Compound  Symmetry  Case  Theory  Remark  Result  measured
skippenite (Bi2Se2Te)  -  +3.6% shear strain between [1-100] and [11-20]  rVV10  -  strain energy 3.362 meV per atom; shear stress τ 0.937 GPa  -
Hf2ZrPt  P4/mmm  -  PBEsol  -  elastic tensor component C13 110.2 GPa; elastic tensor component C33 158.7 GPa; elastic tensor component C44 83.58 GPa; free-carrier plasma energy averaged over all directions 4.319 eV; in-plane Drude plasma frequency 4.598 eV; unscreened plasma frequency along c 3.700 eV  -
Ga5P3Se3  Pmm2  -  HSEsol  -  hole eff. mass (directional harmonic avg.) 0.560 m_e; Voigt–Reuss–Hill shear modulus 37.18 GPa; Hill-averaged Young's modulus 92.93 GPa; Poisson's ratio (Voigt–Reuss–Hill average) 0.250; polycrystalline P-wave velocity 4.875 km s⁻¹; speed of sound (shear waves, polycrystal) 2.816 km s⁻¹  -
Cd3Zn3S2Te4  Cm  +1.5% biaxial strain in the (001) plane  r²SCAN  -  volume per atom 29.1 Å^3/atom  -
Sr2MnO3  Immm  -  PBEsol+U  -  magnetic moment 0.61 μ_B/atom  -
Sr2AlNbO6  Fm-3m  -  SOGGA  without LO-TO splitting  highest Γ-point phonon frequency 842 1/cm  -
FrK2F3  P-3m1  +2.4% uniaxial strain along [0001]  SG4  without LO-TO splitting  highest Γ-point phonon frequency 262 1/cm  -
CoCu2Sn2  P3m1  at 16 GPa  r²SCAN  -  volume per atom 14.6 Å^3/atom  -
TiNiAs  P63/mmc  -  r²SCAN  doubtful: it relaxed to a cell whose proportions differ from the given one's by over 8%  N(E) within ~0.2 eV of E_F 0.791 states/eV per atom  -
TaTi2SiC4  P3m1  -  PBEsol  without LO-TO splitting  highest Γ-point phonon frequency 753 1/cm  -
Ni3S  Cmcm  on the lattice of Pd3S  HSE06  -  calculated band gap 0.00 eV  -
CdI2-type silicon(IV) sulfide  P-3m1  +3% biaxial strain in the (0001) plane  MACE-MPA-0+D3(BJ) (machine-learned potential)  without LO-TO splitting  highest Γ-point phonon frequency 465 1/cm  unstrained SiS2 (bulk chain structure of edge-sharing tetrahedra, Ibam): highest zone-centre phonon = 630 cm⁻¹ (Raman)
Sr2IrH5  I4mm  +1.2% uniaxial strain along [001]  LDA  -  strain energy 0.521 meV per atom; σ_uniaxial (tensile > 0) 1.067 GPa  -
Ba2AgCuTe2F2  P-4m2  at 1 GPa  PBEsol  without LO-TO splitting  highest Γ-point phonon frequency 246 1/cm  -
NiAu3  P6_3/mmc  -  EAM (force field)  -  volume per atom 15.6 Å^3/atom  -
Ag2BiGaSe4  I-4  on the lattice of Ag2InGaSe4  WC  -  calculated band gap 0.94 eV  -
Sc2InGaN4  R-3m  -  PBEsol on HSE06 bands + SOC  -  electron mobility (directional average, 300 K) 157.2 cm2/V·s; mobility of electrons within the basal plane at room temperature 155.1 cm2/V·s; electron mobility μ_e in the c direction at room temperature 161.4 cm2/V·s; directionally averaged hole mobility at room temperature 86.66 cm2/V·s; basal-plane μ_p at room temperature 52.03 cm2/V·s; c-axis μ_p at room temperature 155.9 cm2/V·s  -
ordered MgPbP0.5As1.5  C2  -  MGGAC  -  hole eff. mass (directional harmonic avg.) 0.224 m_e  -
InSiS3  P-31m  +1% biaxial strain in the (0001) plane, other dimensions held  LDA  without LO-TO splitting  highest Γ-point phonon frequency 571 1/cm  -
B3AsPSb  Cm  -  PBEsol  -  calculated band gap 0.58 eV  -
Si3MoRu2  P4/mmm  -  PBEsol+DMFT  -  maximum dynamically screened moment of a d shell in the paramagnetic state 0.197 μB; max. instantaneous d moment 1.737 μB; effective mass enhancement 1.126  -
NaInTe2  C2  -  MS2  -  calculated band gap 1.04 eV  -
CdGa2Se4  P-42m  -  HSE06  -  calculated band gap 1.93 eV  CdGa2Se4 (defect chalcopyrite, I-4): band gap = 2.43 eV (298 K)
SrAlGaPo4  I222  -  TM  -  volume per atom 34.2 Å^3/atom  -
Ru2IrAg  Pmmm  -  MACE-MPA-0 (machine-learned potential)  -  volume per atom 14.8 Å^3/atom  -
SrMg6Ga2  P4/mmm  -  TM  doubtful: the cell isn't fully relaxed  volume per atom 22.9 Å^3/atom  -
Ca3Mg3N4  C2  -  LDA  doubtful: it includes the strain energy of another functional's geometry  enthalpy of formation -0.98 eV per atom  -
manganese gallium sulfide  I-4  -3% biaxial strain in the (001) plane  r²SCAN+SOC  -  maximum spin magnetic moment on a single atom 4.362 μB; largest magnitude of the atomic orbital moment μ_L 0.001 μB  -
YCoP2  I-4m2  -  r²SCAN  without LO-TO splitting  highest Γ-point phonon frequency 395 1/cm  -
In6P3SbAs2  Cm  -  MACE-MPA-0 (machine-learned potential)  -  lowest optical phonon frequency at Γ (imaginary shown as negative) 42.16 1/cm  -
CuSiO3  Pmma  -3% uniaxial strain along [010]  PBEsol+SOC  not the ground state  magnetic moment 0.20 μ_B/atom  -
Pt2CuZn  I4/mmm  -  r²SCAN+SOC  -  volume per atom 13.8 Å^3/atom  -